Cs2TlCl5 (Pnma): theory against experiment

Volume. Calculations give 32 Å³/atom with r²SCAN+rVV10. Experiment gives 32.49 Å³/atom (diffraction).